First-principles data

We ran r2SCAN on K2BeSnSb2 (space group P-6m2) and found that its formation energy is -0.39 eV per atom.

We ran r2SCAN on BeFe2Si (space group I4/mmm, no. 139) and found that its spin polarisation of the current, negative for the minority spin is 0.0 %, its lowest plasma frequency of any direction is 5.00 eV, its highest plasma frequency of any direction is 6.54 eV, its resistivity times mean free path is 7.6 10⁻¹⁶ Ω m², its resistivity times mean free path, along the best axis is 5.3 10⁻¹⁶ Ω m² and its resistivity times mean free path, along the worst axis is 9.7 10⁻¹⁶ Ω m².

When CuBa3Li2As3 (space group P3m1, no. 156) is calculated with r2SCAN, the volume is 26.4 Å³ per atom.

We ran r2SCAN on Li2OsGa2 (space group R-3m) and found that its formation energy is -0.22 eV per atom.

We ran r2SCAN on Nb3Pb2CsO10 (space group Pmc21, no. 26) and found that its net magnetic moment is 0.00 μB per atom.

When Rh6LiBP3 (space group P-6m2, no. 187) is calculated with r2SCAN, the volume is 13.0 Å³ per atom.

When CdBa2 (space group I4/mmm, no. 139) is calculated with r2SCAN, the volume is 47.4 Å³ per atom. As measured, CdBa2 (I4/mmm) has a volume of 46.23 Å³/atom (diffraction).

We ran r²SCAN+rVV10 on Re2Sb4O13 (space group P21/c, no. 14) and found that its computed band gap is 3.14 eV.